Compound	Space group	Case	Method	Remark	Result	observed
Pb2FeBiO6	Fm-3m	at 5 GPa	GGA-PBEsol	not the ground state	D(E) averaged from about 0.2 eV below to about 0.2 eV above E_F 0.276 states/eV per atom; spin polarisation of the electronic states near the Fermi level -79.72 %; largest single-site spin moment (m_max) 2.320 μ_B	-
Ti2PdNiSi4	Pm	-	GGA-PBEsol	doubtful	D(E) averaged from about 0.2 eV below to about 0.2 eV above E_F 0.333 states/eV per atom	-
CuO4I	I-42m	-	PBEsol+D3(BJ)	doubtful	D(E) averaged from about 0.2 eV below to about 0.2 eV above E_F 0.214 states/eV per atom	-
SrIr2	Fd-3m	-	DFT-LDA	-	D(E) averaged from about 0.2 eV below to about 0.2 eV above E_F 1.014 states/eV per atom	-
SrHg2As2	P-3m1	-	SCAN	-	D(E) averaged from about 0.2 eV below to about 0.2 eV above E_F 0.065 states/eV per atom	-
TaMoS2Te2	P3m1	-	rVV10	-	D(E) averaged from about 0.2 eV below to about 0.2 eV above E_F 0.582 states/eV per atom; G_Hill 26.50 GPa; polycrystalline Young's modulus (Hill) 67.08 GPa; C11 140.9 GPa; C12 41.74 GPa; C13 13.36 GPa	-
α-Ti	P63/mmc	-	revPBE	-	D(E) averaged from about 0.2 eV below to about 0.2 eV above E_F 1.098 states/eV per atom; average v_F 2.713 10⁵ m/s	-
MnB2	P6/mmm	-	WC	not the ground state	D(E) averaged from about 0.2 eV below to about 0.2 eV above E_F 0.331 states/eV per atom; average v_F 4.650 10⁵ m/s; spin polarisation of the electronic states near the Fermi level -0.53 %; largest single-site spin moment (m_max) 1.749 μ_B	ordered moment 2.6 μB (powder, for Mn, neutron diffraction)